Formula; Symmetry; Case; experiment; Theory; Remark; Result
cubic perovskite CaSnO3; Pm-3m; -; volume = 10.97 Å³/atom (diffraction); PBEsol; -; V/N 13 Å³/atom
TaVO5; Pmn21; ε_biax = -0.8% in the (010) plane; -; PBE0+D3(BJ); -; computed bandgap 4.0 eV
SrAl2SnO6; P4/mmm; -; -; r2SCAN; -; V/N 10 Å³/atom
RbKLa2Te4; C2/m; +1% [001] uniaxial strain; -; PBE; -; "strain energy per atom 0.435 meV per atom; σ (uniaxial, tension positive) 0.356 GPa"
Mg3Sb2; P-3m1; +1.6% uniaxial strain along [0001]; unstrained Mg3Sb2 (P-3m1): volume = 26.18 Å³/atom (diffraction); PBEsol; -; V/N 26 Å³/atom
MgSnN2; P3m1; on the lattice of MgGeN2; unstrained MgSnN2 (alloy, Fm-3m): band gap = 2.3 eV; r2SCAN; -; computed bandgap 0.7 eV
In3PAs2; Imm2; -; -; SevenNet-0 (machine-learned potential); -; V/N 28 Å³/atom
Ga2Al2Sb3As; Amm2; -; -; LDA; doubtful: it includes the strain energy of another functional's geometry; ΔE relative to the Fmm2 configuration -1.077 meV per atom
Fe2Co2Pd3Ni; P2/m; ε_biax = -1.6% in the (001) plane; -; EAM (force field); -; V/N 13 Å³/atom
InAlN2; P3m1; -1.5% [0001] uniaxial strain; Al0.5In0.5N (alloy, wurtzite, P63mc): optical gap = 2.56 eV (film, sputtered on sapphire, degenerate n-type 10^20-10^21 cm-3, Burstein-Moss shifted); HSE06; -; computed minimum vertical band gap 1.837 eV
HfTaC2; P4/mmm; -; -; PET-OMAD-S (machine-learned potential); without LO-TO splitting; maximum zone-center phonon frequency (no LO-TO splitting) 633 cm⁻¹
Bi2YAlO6; P4/mmm; -; -; PBEsol; -; V/N 13 Å³/atom
Cs4As3Cl3; Cm; -; -; PBEsol; -; first-shell ⟨d⟩ at the As site 2.297 Å
HfVSn2S8; C2/m; -; -; r2SCAN; -; maximum site-projected spin moment 0.947 μ_B
shandite-type Ni3Sn2S2; R-3m; external pressure of 5 GPa; -; PBE; -; density of states N(E) averaged over approximately EF ± 0.2 eV 0.477 states/eV per atom
GeSi4C; P3m1; -; -; PBEsol; -; ΔEf 0.3 eV per atom